zircon-type dysprosium vanadate
functional: HSEsol
magnetic moment: 0.83 μB/atom

MnFe3CoNi in P4mm, (110) surface, 5.2 Å film
functional: r2SCAN
remark: doubtful: it includes the strain energy of another functional's geometry
surface energy: 1.78 J/m2

ScZr₂Au₆ in C2/m, (1 0 0) surface plane, 6.5-Å-thick slab
functional: r2SCAN+SOC
work function: 3.69 eV

Hf₃TiSe₈ in P1
functional: SevenNet-l3i5+D3(BJ) (machine-learned potential)
shear modulus (Hill average): 27.42 GPa
Young's modulus (Hill average): 72.39 GPa
highest zone-centre vibration of the computed cell: 257.6 cm⁻¹
energy of mixing from HfSe2 and TiSe2 in the Pca21 structure: 6.781 meV/atom
Poisson's ratio (Hill average): 0.320
longitudinal speed of sound in a polycrystal: 3.637 km/s

Bi₄SeTe₅ in C2/m, (0 1 0) surface plane, 6.5-Å-thick slab
functional: HSE06
remark: doubtful: it includes the strain energy of another functional's geometry
surface energy: 0.37 J/m2

alpha-NbPt₃
functional: r2SCAN+SOC
volume: 15.6 Å³/atom
experiment: NbPt3 (P21/m): volume = 15.35 Å³/atom (diffraction)

Sc₃In₂Al in P4/mmm
functional: rVV10
density of states within about 0.4 eV of the Fermi level: 0.852 states/eV per atom

Nb₂W₅ in R-3m
functional: mBEEF
calculated band gap: 0.00 eV

Ag₃Cu₄ in R-3m, (11-20) surface plane, 6.8-Å-thick slab
functional: WC
remark: doubtful: the k-mesh, or the interpolation on it, may be too coarse
work function: 4.23 eV

Ti2Nb2GaC3 in P63/mmc, Mn substituting for Ti, 8.33% Mn
functional: r2SCAN
density of states within about 0.4 eV of the Fermi level: 0.396 states/eV per atom
spin polarisation near the Fermi level: -4.66 %
net spin moment of the cell: 2.185 μB
largest spin moment on one atom: 2.867 μB

Mn2As2O7 in C2/m, (110) surface, 5.2 Å film
functional: r2SCAN+rVV10
remark: not the ground state
magnetic moment: 0.91 μB/atom

SiBiTe3 in R-3, sheet, 3 layers
functional: HSE06+D3
calculated band gap: 1.51 eV
experiment: bulk SiBiTe3 (R-3): band gap = 0.25 eV (infrared absorption edge)

Y₂Pt₆P in C2/m, S_P center, 16.7% S doping
functional: PBEsol
density of states within about 0.4 eV of the Fermi level: 0.395 states/eV per atom

Li₁₂Bi₃Sb in Imm2
functional: HSE06
calculated band gap: 0.81 eV

MgZn₃Sn₂O₈ in Imm2, Cu_Zn center (6-fold site), sublattice concentration 1/6
functional: r2SCAN
net spin moment of the cell: 1 μB
largest spin moment on one atom: 0.690 μB

La₂ScGe₂ in P4/mbm
functional: HSE06
calculated band gap: 0.00 eV